Computed values

According to r2SCAN+D3(BJ), ScSbSeTe2 [R3m] has a volume of 29 Å³/atom. At the LDA level, Au5NiSb [P4/mmm] shows a volume of 18 Å³/atom. At the r2SCAN level, NbTiW4CN5 [Pm] shows a volume of 10 Å³/atom. According to OFR2, In4GaN5 [I-4m2] has a volume of 15 Å³/atom. At the PET-OMat-S (machine-learned potential) level, Co4PtCu [P-6] shows a volume of 12 Å³/atom. According to r2SCAN, Hf2Zr4MnSn2 [Amm2] has a volume of 21 Å³/atom. According to PET-OMat-S (machine-learned potential), MgCo6GaC2 [Fm-3m] has a volume of 11 Å³/atom. At the PET-OMAD-S (machine-learned potential) level, K4LiCuAsP [Cm] shows a volume of 27 Å³/atom. At the CHGNet 0.3.0 (machine-learned potential) level, HfZrTi6Mn4 [I4/mmm] (at a pressure of 15 GPa) shows a volume of 14 Å³/atom. At the SevenNet-l3i5 (machine-learned potential) level, Ti2Cu3 [I4/mmm] shows a volume of 14 Å³/atom. In the lab, it shows a volume of 13.77 Å³/atom (diffraction). At the PET-MAD-S 1.6+D3(BJ) (machine-learned potential) level, KBaP [F-43m] shows a volume of 36 Å³/atom. According to optPBE-vdW, Ru2NiAl [Fm-3m] (-1% isotropic strain within the (001) plane) has a volume of 13 Å³/atom. At the PET-OMat-S (machine-learned potential) level, Sc2TiInO6 [R3] shows a volume of 12 Å³/atom. According to r2SCAN, Ti4NiCu3 [Pmm2] has a volume of 14 Å³/atom. At the N12 level, Al2Ti2O7 [Fd-3m] shows a volume of 10 Å³/atom. According to WC, B4NPAs2 [P-4m2] has a volume of 11 Å³/atom.